Simulation summary

BeCaCO2F4 (space group C2)
functional: DFT-r2SCAN
mean atomic volume: 14.2 A^3/atom

AgTlRb2Br6 (space group Fm-3m)
functional: DFT-r2SCAN
mean atomic volume: 34.0 A^3/atom

OsMnLaO6 (space group P312)
functional: DFT-r2SCAN
mean atomic volume: 12.9 A^3/atom

CuIrTi (space group I4mm)
functional: DFT-PBE
mean atomic volume: 14.2 A^3/atom

Ru2ThP2 (space group P4/nmm)
functional: DFT-r2SCAN
mean atomic volume: 16.6 A^3/atom

InCsO2 (space group I-42d)
functional: DFT-PBE
mean atomic volume: 21.9 A^3/atom

AgCo3CrSe5 (space group Cm)
functional: DFT-r2SCAN
mean atomic volume: 22.1 A^3/atom

cotunnite-type calcium fluoride
functional: DFT-HSE06
mean atomic volume: 12.6 A^3/atom
experimental value: CaF2 (Fm-3m): volume 13.50 Å³/atom (100 K, diffraction)

Li4MnO3 (space group Cm)
functional: DFT-r2SCAN
mean atomic volume: 9.4 A^3/atom

Ag3Ca5 (space group I4/mcm)
functional: DFT-PBE
mean atomic volume: 30.0 A^3/atom
experimental value: volume 30.32 Å³/atom (diffraction)

α-manganese orthogermanate
functional: r2SCAN+U
mean atomic volume: 12.2 A^3/atom

ThS3O11 (space group C2)
functional: r2SCAN+rVV10
mean atomic volume: 13.0 A^3/atom

TlCa3As (space group Cmmm)
functional: DFT-r2SCAN
mean atomic volume: 28.5 A^3/atom

potassium hypochromate (space group I-42m)
functional: DFT-PBE
mean atomic volume: 20.6 A^3/atom

FeK3F6 (space group I4/m)
functional: r2SCAN+U
mean atomic volume: 16.4 A^3/atom

Sr3(BO3)As (space group P63/mmc)
functional: DFT-PBE
mean atomic volume: 20.0 A^3/atom